Simulation summary

## V2Cu2O7 (space group Fdd2)
HSE06 hybrid DFT results
remark: not the ground state
a-axis length: 8.783 Å
b-axis length: 20.53 Å
length of lattice vector c: 6.360 Å
D_calc: 3.950 g cm⁻³
mean distance to the closest neighbouring atom: 1.724 Å
minimum interatomic distance: 1.636 Å
experiment: a = 8.402, b = 20.67, c = 6.444 Å (alpha, orthorhombic, powder XRD, on the paper's own axes), density = 3.969 g/cm³ (α, single crystal, measured density)